TlBaOBr (space group P21/m); r2SCAN+rVV10; magnetic moment per atom 0.00 μB/atom
SnSe:Na,Pb ([Na] = 10^20 cm⁻³, [Pb] = 10^19.4 cm⁻³) grown at 350 °C with anion share 1; VASP (PBEsol with hybrid band edges); log₁₀ of the valence-band hole concentration in cm⁻³ 20.00; thermal ionisation energy of the acceptor 0.00163 eV; log10 of the compensating charge density in e/cm³ 16; chemical potential excess over saturation 0.118 eV
GaSb–AlSb alloy (40% AlSb) doped with Be to 10^18.2 cm⁻³, grown at 400 °C, anion share 0.6 and a hydrogen partial pressure of 10^−3 bar, with a post-growth anneal at 350 °C; HSE (33% exact exchange) with PBEsol spin-orbit shift; thermal ionisation energy of the acceptor 0.0184 eV
Pt1 Sc2 (space group Pnma); r²SCAN; cell volume per atom 20.3 Å³/atom [measured: volume 20.24 Å³/atom (diffraction)]
GaN: GaN with 1 C, 1 Mg and 1 H added, and 1 Ga and 2 N removed, structure 5ac0a4; r²SCAN; E − E_initial -0.58 eV
Zn2GaSe3Br (space group P1); r2SCAN with spin-orbit coupling; Rashba parameter at the conduction band minimum (r2SCAN) 0.02 eV Å; valley splitting at the valence band maximum (r2SCAN) 0.000 meV
Al1 Ba2 Bi1 O6 (space group Fm3̄m); HSE06; theoretical band gap 1.29 eV
Al1 Ca1 Ge1 H1 (space group P3m1); r2SCAN+rVV10; calculated density 3.33 g/cm^3; cohesive energy (E_coh) 3.65 eV/atom